Calculated properties

orthorhombic magnesium silicon nitride in Pna2_1, (010) slab, 6.5 Å film by DFT-PBE -> mean distance to the nearest neighbour 1.780 Å, distance between the film's outermost nuclei 5.294 Å, shortest distance between two atoms 1.649 Å
monoclinic Pt2 S2 Se1 Te1 in Pm, bromine replacing selenium, 1 in 4 by PBE+D3(BJ) -> density of states within about 0.4 eV of the Fermi level 0.314 states/eV per atom
monoclinic Al1 B1 N1 P1 in Cm, (010) slab, 4.6 Å film by PBE+D3(BJ) -> density of states within about 0.2 eV of the Fermi level 0.300 states/eV per atom
NbW2Mo3 in Cmm2, (010) surface, 9.0 Å film by DFT-PBE -> mean distance to the nearest neighbour 2.697 Å, distance between the film's outermost nuclei 6.894 Å, shortest distance between two atoms 2.659 Å
fcc metallic silver, (001) slab, 16.2 Å film by PBE+D3 (remark: doubtful: it includes the strain energy of another functional's geometry) -> surface energy 1.43 J/m2 [experiment: Ag (Fm-3m): mean surface energy 1.14 J/m² (crystal-vapor)]
monoclinic Ir3 Ni3 Pd2 Si4 in Pm by SevenNet-0 (machine-learned potential) -> bulk modulus 199 GPa
trigonal S1 Se1 Te2 W2 in P3m1 by r2SCAN+rVV10 -> lattice constant a 3.386 Å, lattice constant c 13.56 Å
trigonal Pt1 S2 Se2 Sn1 in P3m1 by rev-vdW-DF2 -> lattice constant a 3.703 Å, lattice constant c 11.34 Å
monoclinic Ga1 In1 Se2 in Pm, two-dimensional structure, 1 layer by DFT (LDA) -> calculated smallest direct gap 1.686 eV
C49 zirconium disilicide, (001) slab, 7.4 Å film by DFT-PBE -> mean distance to the nearest neighbour 2.526 Å, distance between the film's outermost nuclei 5.748 Å, shortest distance between two atoms 2.390 Å
trigonal In2 Sb3 in P-3m1, (10-11) slab, 7.1 Å film by DFT-PBE -> surface energy 0.23 J/m2
orthorhombic As2 Ga3 P1 in Imm2, (100) slab, 7.9 Å film by DFT-r2SCAN -> electron affinity 4.02 eV
Hf in Cmcm, under +0.75% of biaxial strain in the (10-10) plane by DFT-PBEsol -> density of states within about 0.4 eV of the Fermi level 0.903 states/eV per atom
marcasite-type iron diphosphide in Pnnm, (010) slab, 8.4 Å film by DFT-PBEsol (remark: doubtful) -> work function 5.24 eV
MnCo2Pd in P4mm, (110) surface, 3.9 Å film by DFT-PBE -> mean distance to the nearest neighbour 2.406 Å, distance between the film's outermost nuclei 2.062 Å, shortest distance between two atoms 2.253 Å
rutile SnO2 in P42/mnm, (001) surface, 4.8 Å film by DFT-PBEsol -> calculated smallest direct gap 0.809 eV [experiment: SnO2 (P42/mnm): band gap 3.7 eV (n-type)]
tetragonal Al1 B1 N2 in P-4m2 by DFT-PBEsol -> highest zone-centre vibration of the computed cell 939.6 cm⁻¹
tetragonal K1 Mg1 P1 in P4/nmm, neutral missing magnesium atom, 24-atom cell, from the pure elements by DFT-r2SCAN (remark: doubtful: it includes the strain energy of another functional's geometry) -> formation energy 3.77 eV
trigonal Ga1 In2 P3 in P3m1, silicon replacing phosphorus (next to 3 Ga and 1 In), 8.33% Si by DFT-PBEsol -> lattice constant a 4.053 Å, lattice constant c 10.00 Å, mean distance from the doped site to its 4 nearest neighbours 2.466 Å, change in volume per atom 0.443 %
orthorhombic B2 Co1 Fe3 in Fmm2, (110) slab, 3.6 Å film by DFT-r2SCAN -> work function 4.15 eV
NiAs-type chromium(II) telluride, (11-20) slab, 6.1 Å film by DFT-r2SCAN -> work function 4.29 eV
In2AsSb in P3m1, (11-20) surface, 8.9 Å film by DFT-r2SCAN -> ionization potential 5.13 eV
tetragonal Ge4 Mo1 Si4 W3 in I4mm by AM05 (remark: doubtful: it includes the strain energy of another functional's geometry) -> formation energy -0.30 eV/atom
alpha-dilithium oxide by DFT-PBE -> volume 8.3 Å³/atom [experiment: volume 8.23 Å³/atom (diffraction)]
tetragonal Ni1 P4 Si3 in I-42m, neutral nickel on the silicon site (site 2 of 2), 32-atom cell, from the pure elements by DFT (LDA) (remark: doubtful: it includes the strain energy of another functional's geometry) -> formation energy 0.25 eV
rhombohedral Ge1 Si2 Sn1 in R3m, bismuth replacing tin, 1 in 7 by DFT-PBE (remark: doubtful) -> density of states within about 0.4 eV of the Fermi level 0.182 states/eV per atom
tetragonal hafnium zirconate in I4_1/a, neutral zirconium self-interstitial, 24-atom cell, from the pure elements by MACE-MPA-0 (machine-learned potential) -> formation energy 4.35 eV
orthorhombic Cd1 S1 Se4 Zn4 in Imm2 by PET-OMAD-S+D3(BJ) (machine-learned potential) -> formation energy -0.62 eV/atom
monoclinic As7 Ga2 In6 P1 in Pm, zinc replacing gallium (next to 3 As and 1 P), 1 in 4 by r2SCAN+rVV10 -> substitution energy 0.78 eV
Co1 Fe1 Ni1, thin film exposing the (001) face, about 12 Å thick (on the ordered crystal's own axes) by revPBE -> magnetic moment 1.70 μB/atom
trigonal Al1 As1 In1 P1 in P3m1 by DFT-r2SCAN -> volume 24.2 Å³/atom
cubic carbon in Fd-3m, (111) slab, 18.6 Å film, hydrogen-capped by DFT-PBE -> ionization potential 3.47 eV